| Formula | Symmetry | System | Theory | Remark | Result | observed |
|---|---|---|---|---|---|---|
| NiMo2O7 | P-3 | - | r2SCAN+U+rVV10 | - | net spin moment 0.00 Bohr magnetons per atom | - |
| Rh3Bi2 | C2/m, No. 12 | - | r2SCAN+rVV10 | the magnetic order is undecided | net spin moment 0.00 Bohr magnetons per atom | - |
| ordered IrGe0.5Si0.5 | Pmn2_1, No. 31 | - | r²SCAN | - | formation enthalpy -0.52 eV/atom | - |
| Ca4Bi2O | Pnma | - | HSE06 with spin-orbit coupling | - | calculated band-gap energy 0.68 eV | - |
| Ca2Zr4Ta4C9 | R-3m, No. 166 | - | r²SCAN | - | calculated band-gap energy 0.00 eV | - |
| LiSrSb | Pnma, No. 62 | - | HSE | - | calculated band-gap energy 1.21 eV | - |
| CrCo7As24 | R-3 | - | r²SCAN | - | bulk modulus 118 GPa | - |
| CoGe | P6/mmm, No. 191 | - | r²SCAN | - | bulk modulus 179 GPa | - |
| ZnFe2O4 | Fd-3m, No. 227 | - | GGA-PBEsol | - | V/N 9.4 Å^3/atom | volume = 10.74 Å³/atom (diffraction) |
| K7BiTe2 | Immm, No. 71 | - | r2SCAN+rVV10 | - | formation enthalpy -0.91 eV/atom | - |
| (0001)-oriented ordered Ge0.5Si0.5 surface | R-3m, No. 166 | - | r²SCAN | - | ionization energy 4.95 eV | - |
| (102)-oriented KBaScMoO6 surface | P4/nmm, No. 129 | - | r²SCAN | - | surface energy σ 0.98 J/m² | - |
| Ca2ZnAlO3(PO4) | P21 | - | r2SCAN+U, scaled to measurement | - | Mn²⁺ emission energy (r2SCAN+U) 2.24 eV | - |
| Ti47VGe47B | Pm, No. 6 | - | r²SCAN | - | V/N 15.8 Å^3/atom | - |
| Ac2GaN3 | P2_1/c, No. 14 | - | r2SCAN+rVV10 | - | formation enthalpy -1.20 eV/atom | - |
| LiTlBaMg(PO4)2(SO4) | P-3, No. 147 | - | r2SCAN+rVV10 | - | bulk modulus 73 GPa | - |
| HgIn6Te4 | P-1 | (001) surface | r2SCAN+rVV10 | - | surface energy σ 0.37 J/m² | - |
| ordered Hf0.5Ti0.5N | R-3m, No. 166 | compare: mixture | BEEF-vdW against the same mixture relaxed again | - | ΔE vs. competing-phase mixture (BEEF-vdW) 34 meV per atom | - |
| Cs2Ba4Ag2Au21 | C2/m, No. 12 | - | r2SCAN+rVV10 | - | bulk modulus 52 GPa | - |
| KNaLa2V2O8 | P21/m | (001) surface | r²SCAN | - | surface energy σ 0.21 J/m² | - |
| Rb6IrAu5Sb4 | P2/m, No. 10 | - | r2SCAN+rVV10 | - | V/N 32.0 Å^3/atom | - |
| Li2HfN2 | P6_3/mmc, No. 194 | - | r²SCAN | - | calculated band-gap energy 1.38 eV | - |
| Ti7Ta2Sn2C6As2 | P2/m | - | r²SCAN | - | shear modulus 112 GPa; modulus of elasticity 277 GPa | - |
| Cs2Ba4Ag20Au3 | R3m, No. 160 | - | r2SCAN+rVV10 | - | V/N 24.2 Å^3/atom | - |
| SrNiIn4 | Cmcm | (110) surface, no spin | r²SCAN | - | work function Φ 3.47 eV | - |
| (103)-oriented Ni3Al2Ge surface | P4/mmm, No. 123 | without spin polarization | r²SCAN | - | surface energy σ 1.28 J/m² | - |
| monoclinic double perovskite Sr2GdTaO6 | - | - | r2SCAN+rVV10 | - | formation enthalpy -3.49 eV/atom | - |
| Ba2Cu3O6 | P4_22_12, No. 94 | - | r²SCAN | - | V/N 15.4 Å^3/atom | - |
| Sc2TiTa2N5 | R-3m | - | r²SCAN | the magnetic order is undecided | largest local moment 0.50 μ_B; saturation magnetization 0.09 T; magnitude of the spin polarisation of the Fermi-level density of states 38 %; FM stabilisation energy against the most favourable competing order 1 meV per magnetic atom | - |
| Ga2GeTe2 | P3m1 | - | HSE | - | calculated band-gap energy 0.96 eV | - |
| Pd5Au4Al | Cmmm, No. 65 | - | GGA-PBEsol | - | shear modulus 38 GPa; modulus of elasticity 107 GPa | - |
| B9C2N9 | P1 | - | HSE | - | calculated min. direct gap 2.56 eV | - |